In the lab, Ta3Sb (Pm-3n) shows a volume of 18.24 Å³/atom (diffraction).
Task: estimate the DFT (r2SCAN) result for A15 Ta<sub>3</sub>Sb.
Answer: atomic volume 18 Å³ per atom

Q: What does DFT (r2SCAN) give for CsCuSnS<sub>3</sub> (P222<sub>1</sub>, orthorhombic)?
A: The formation energy per atom is -0.7 eV per atom.

Q: What does hybrid DFT (HSE06) give for In<sub>3</sub>PS<sub>2</sub> (P3m1, trigonal)?
A: The calculated VBM–CBM gap is 1.1 eV.

Task: estimate the DFT (r2SCAN) result for SrLaScO<sub>4</sub> (Cmc2<sub>1</sub>, orthorhombic).
Answer: formation energy per atom -3.6 eV per atom

Task: estimate the r2SCAN+rVV10 result for Zr<sub>5</sub>NiIn<sub>2</sub> (I4/mcm, tetragonal) (remark: the magnetic order is undecided).
Answer: magnetic moment 0.0 Bohr magnetons per atom

Q: What does DFT (r2SCAN) give for Na2InO2F (Pmmn)?
A: The κ<sub>ph</sub> anisotropy (most conductive over least conductive direction) at T = 300 K in r2SCAN is 2.9, the lattice thermal conductivity along the least conductive direction at 300 K (r2SCAN) is 4.28 W/mK, the ⟨Γ/ω⟩ (phonon BTE, r2SCAN, 300 K) is 2.3 %, the κ<sub>L</sub> along the highest-κ direction at 300 K (r2SCAN, BTE) is 12.35 W/mK, the phonon mean free path at 50% cumulative lattice thermal conductivity at 300 K (BTE, r2SCAN) is 26.4 nm and the mean κ<sub>lat</sub> at 300 K with no phonon–isotope scattering (r2SCAN phonon BTE) is 8.19 W/mK.

Task: estimate the hybrid DFT (HSE06) result for NbS<sub>2</sub>Br<sub>2</sub> (C2/m, monoclinic).
Answer: calculated VBM–CBM gap 2.3 eV

Task: estimate the r2SCAN+rVV10 with independent particles and r2SCAN+rVV10's gap, where absorption reaches 1 per μm result for 3R β-In<sub>2</sub>Se<sub>3</sub> (remark: by direct transitions alone, 0.62 eV above the indirect gap).
Answer: photon energy at α = 1 × 10⁴ cm⁻¹ 0.89 eV

Q: What does r2SCAN+rVV10 give for γ-SnF<sub>2</sub> (P4<sub>1</sub>2<sub>1</sub>2, tetragonal)?
A: The highest Γ-point phonon frequency without LO–TO splitting is 448 cm⁻¹, the frequency of the most intense Raman mode in the 120–400 cm⁻¹ range is 368 cm⁻¹, the differential Raman cross-section per unit volume of the most intense peak between 120 and 400 cm⁻¹ is 105.0 10⁻⁹ per cm and steradian, the total Raman dS/dΩ (non-LO modes, 120–400 cm⁻¹) is 156.6 10⁻⁹ per cm and steradian and the Raman area ratio A<sub>peak</sub>/A<sub>total</sub> (strongest peak within 120–400 cm⁻¹ over full spectrum) is 27 %.

Task: estimate the r2SCAN+rVV10 result for SrPdP (P6<sub>3</sub>/mmc, hexagonal).
Answer: formation energy per atom -1.1 eV per atom

Q: What does DFT (r2SCAN) give for 2H-CuScO<sub>2</sub>?
A: The ε<sub>∞</sub> is 5.50, the frequency of the lowest-lying optic mode at the zone centre is 52 cm⁻¹, the highest optical phonon frequency for q → 0 including the nonanalytic term is 747 cm⁻¹ and the average polar-mode frequency ⟨ω⟩ is 310 cm⁻¹.

Task: estimate the DFT (r2SCAN) result for Y<sub>3</sub>RuTe<sub>2</sub> (P-3m1, trigonal).
Answer: atomic volume 28 Å³ per atom

When GaAsO4 (P3121) is measured, the volume is 13.63 Å³/atom (293 K, diffraction).
Task: estimate the DFT (r2SCAN) result for GaAsO<sub>4</sub> (I-4, tetragonal).
Answer: atomic volume 16 Å³ per atom

Q: What does DFT (r2SCAN) give for AlGe<sub>3</sub>Si<sub>6</sub> (I-4m2, tetragonal)?
A: The magnetic moment is 0.0 Bohr magnetons per atom.

Q: What does r2SCAN, from the optical spectrum give for ScHf3Ni2 (Fmm2)?
A: The plasma frequency of the Drude term is 3.12 eV.

Q: What does hybrid DFT (HSE06) give for Li<sub>2</sub>MgS<sub>2</sub> (P-3m1, trigonal)?
A: The calculated min. direct gap is 4.89 eV, the calculated density is 2.13 g/cm^3 and the energy relative to the most stable decomposition products is 20 meV atom⁻¹.